DFT results

crystal  symmetry  case  theory  cell volume per atom [Å3/atom]  experiment
monoclinic MgCaCl4  P2/m  -  r2SCAN+rVV10  25  -
Ti2CO2  I-4m2  +1% uniaxial strain along [100]  PET-MAD-S 1.6 (machine-learned potential)  13  -
monoclinic ordered Ge0.2Si0.8  Cm  +1% biaxial strain in the (100) plane  PBE  21  -
monoclinic Cd3S2Se  P2/m  -  PBEsol  20  -
Hf2ZrTiN4  Cm  +3% biaxial strain in the (010) plane  PET-OMAD-S (machine-learned potential)  11  -
Fe2CoPt3Ni2  Pmm2  +0.5% biaxial strain in the (001) plane  PBEsol  13  -
cubic ordered In0.25Ga0.75N  P-43m  -  vdW-DF2  14  -
trigonal Ga4Te2SeS  P3m1  P3m1 order with 0% unlike pairs  PET-MAD-S 1.6+D3(BJ) (machine-learned potential)  26  -
orthorhombic ordered Cd0.5Zn0.5Te  Pmn21  -  PBE  33  -
LiMg2  P-6m2  -  MEAM (force field)  22  -
orthorhombic Pb2SbVO6  Amm2  -1% uniaxial strain along [010]  PBEsol  13  -
orthorhombic SnSi2Ge3  Imm2  -2.4% biaxial strain in the (001) plane  MACE-MPA-0 (machine-learned potential)  23  -
sillimanite (Al2SiO5)  -  -  PET-MAD-S 1.6 (machine-learned potential)  10  volume 10.35 Å³/atom (diffraction)
rhombohedral Al2CS  R3m  -  PET-OMAD-S (machine-learned potential)  15  -
wurtz-stannite SnCdLi2S4  -  -  r2SCAN  23  volume 22.48 Å³/atom (296 K, diffraction)
WP  P-6m2  -  PBE  15  WP (Pnma): volume 14.39 Å³/atom (diffraction)
cubic CuIr  Pm-3m  -  PET-OMat-S (machine-learned potential)  13  -
monoclinic SiCO4  P21  +0.8% biaxial strain in the (010) plane  LDA  10  -
Tl2Cu2Cl3Br3  Cm  -  PET-OMat-S (machine-learned potential)  28  -
Ba2NiSbO6  Fm-3m  -  PBE+U  14  -
trigonal NbBaAsO6  P312  -  PBE  15  -
trigonal ordered W0.5Mo0.5N  P-3m1  -  PBE  10  -
cubic indium(III) nitride  -  -  PBEsol  16  InN (P63mc): volume 15.39 Å³/atom (diffraction)
rhombohedral ordered Cd0.2Zn0.8O  R3m  -  PBEsol  13  -
CdAlS2Cl  P2/m  at 1.5 GPa  PBEsol+D3(BJ)  21  -
rhombohedral Fe2BiLaO6  R3  -0.8% biaxial strain in the (0001) plane  PET-OMat-S (machine-learned potential)  13  -
wurtzite indium(III) phosphide  -  -  PBE  26  InP (F-43m): volume 25.41 Å³/atom (diffraction)
PtPdSi2  Pmn21  +0.8% uniaxial strain along [100]  PET-MAD-S 1.6 (machine-learned potential)  15  -
orthorhombic ordered Sn0.375Si0.625  Cmm2  +2% uniaxial strain along [100]  LDA  24  -
rhombohedral CrMgPCl  R3m  -  PBE+D3(BJ)  19  -
tetragonal Fe9LaGe4  I4/mcm  -  PBE  14  -
MnP-type iron monophosphide  Pnma  -  PBE  11  volume 11.80 Å³/atom (diffraction)